DFT results

formula, space group, system, method, result, expt.
Pb3O4, P42/mbc, -, PBEsol, lattice constant a 8.825 Å; lattice constant c 6.659 Å; density 8.781 g/cm³; mean distance to the nearest neighbour 2.189 Å; shortest distance from O to its first shell of neighbours 2.148 Å; longest distance from O to its first shell of neighbours 2.339 Å, "a = 8.788, c = 6.551 Å, density 9.07 g/cm³ (minium, 298 K)"
CdZnTe2, R3m, -, PBE, lattice constant a 4.519 Å; lattice constant c 22.27 Å; density 5.478 g/cm³; mean distance to the nearest neighbour 2.726 Å; shortest distance from Te to its first shell of neighbours 2.674 Å; longest distance from Te to its first shell of neighbours 2.853 Å, -
Cd2S3SeZn2, "Pm, monoclinic", -, PBE, lattice constant a 6.715 Å; lattice constant b 4.044 Å; lattice constant c 7.004 Å; density 4.634 g/cm³; mean distance to the nearest neighbour 2.441 Å; β of the conventional cell 90.03 °, -
Li4O6TaY, "C2, monoclinic", +2.4% uniaxial strain along [100], PBEsol, lattice constant a 5.411 Å; lattice constant b 9.089 Å; lattice constant c 5.418 Å; density 5.298 g/cm³; mean distance to the nearest neighbour 2.043 Å; shortest distance from O to its first shell of neighbours 1.983 Å, -
BrCd2ClMg2P2, "C2, monoclinic", +1.5% uniaxial strain along [010], PBE, lattice constant a 13.45 Å; lattice constant b 6.403 Å; lattice constant c 5.971 Å; density 3.226 g/cm³; mean distance to the nearest neighbour 2.480 Å; shortest distance from Cl to its first shell of neighbours 2.439 Å, -
GeNi8Si7, "Pm, monoclinic", +1.5% uniaxial strain along [100], PBE, lattice constant a 5.315 Å; lattice constant b 3.304 Å; density 6.157 g/cm³; mean distance to the nearest neighbour 2.302 Å; shortest distance from Si to its first shell of neighbours 2.290 Å; longest distance from Si to its first shell of neighbours 2.726 Å, -
SiO2 (silicon(IV) oxide), "C2, monoclinic", -2% biaxial strain in the (001) plane, PBE, lattice constant a 7.510 Å; lattice constant b 11.82 Å; lattice constant c 5.003 Å; density 1.949 g/cm³; mean distance to the nearest neighbour 1.623 Å; shortest distance from O to its first shell of neighbours 1.610 Å, "unstrained SiO2 (amorphous, fused quartz): density 2200 kg/m³ (298 K)"
Pt2Si3, "P63/mmc, hexagonal", -1% uniaxial strain along [1-100], PBE, lattice constant a 3.916 Å; lattice constant c 12.10 Å; density 9.720 g/cm³; mean distance to the nearest neighbour 2.474 Å; shortest distance from Pt to its first shell of neighbours 2.430 Å; longest distance from Pt to its first shell of neighbours 2.731 Å, "Pt2Si3 (P63/mmc): a = 3.841, c = 11.924 Å (film, X-ray diffraction)"
Mg2InVO6, Cc, +2% biaxial strain in the (001) plane, r2SCAN, lattice constant a 11.27 Å; lattice constant b 8.063 Å; lattice constant c 5.751 Å; density 4.263 g/cm³; mean distance to the nearest neighbour 1.907 Å; shortest distance from O to its first shell of neighbours 1.716 Å, -
ZrRuP (zirconium ruthenium phosphide), "Pnma, orthorhombic", +1% uniaxial strain along [001], r2SCAN, lattice constant a 6.437 Å; lattice constant b 3.865 Å; lattice constant c 7.389 Å; density 8.067 g/cm³; mean distance to the nearest neighbour 2.516 Å; shortest distance from P to its first shell of neighbours 2.400 Å, "ZrRuP (Pnma): a = 6.417, b = 3.862, c = 7.322 Å (on the paper's own axes)"
MgO8W2Zn, "P2, monoclinic", -, PBE, lattice constant a 4.739 Å; lattice constant b 5.782 Å; lattice constant c 4.975 Å; density 7.130 g/cm³; mean distance to the nearest neighbour 1.891 Å; β of the conventional cell 90.63 °, -
Ti4Nb2C3N3, Pm, -, r2SCAN, lattice constant a 5.326 Å; lattice constant b 3.064 Å; lattice constant c 7.545 Å; density 6.140 g/cm³; mean distance to the nearest neighbour 2.145 Å; β of the conventional cell 90.19 °, -